Calculations on LaZrNb8 [P4/nmm] with GGA-PBE yield a volumetric mass density of 7.98 g/cm^3, a decomposition energy ΔEd (compound minus competing phases) of 36 meV/atom, an E_coh per atom of 6.60 eV per atom and a Fermi-level density of states of 1.50 per eV per atom.
Calculations on sodium yttrium oxide [R-3m] with r²SCAN yield a computed direct band gap of 5.16 eV.
As measured, MgAg (Pm-3m) has a volume of 16.85 Å³/atom (diffraction). Calculations on CsCl-type MgAg with r²SCAN yield an atomic volume of 18.0 Å³/atom.
Calculations on PbBiReO7 [R-3] with r2SCAN+rVV10 yield a volumetric mass density of 7.34 g/cm^3, a decomposition energy ΔEd (compound minus competing phases) of 87 meV/atom and an E_coh per atom of 4.75 eV per atom.
Experiment gives CdCl2 (R-3m) a band gap of 6.4 eV (single crystal, near-normal-incidence reflectance). With HSE, we obtain for cadmium chloride [I4_1/amd] a computed direct band gap of 4.78 eV.
Calculations on the BaPd4Cd (110) surface [Cmmm] with r²SCAN yield a γ_surf of 1.07 J m⁻².
Calculations on NaLiBa2V2O8 [P-3m1] with r²SCAN yield a total magnetic moment per atom of 0.00 μB per atom.
With VASP (PBEsol with hybrid band edges), we obtain for WSe2 doped to 10^18 cm⁻³ with titanium and grown at 1100 °C with the anion chemical potential a fraction 0.1 of the way from the anion-poor to the anion-rich limit (remark: in holes, at the solubility limit) a log10 of the doping limit per cubic centimeter of 17.47.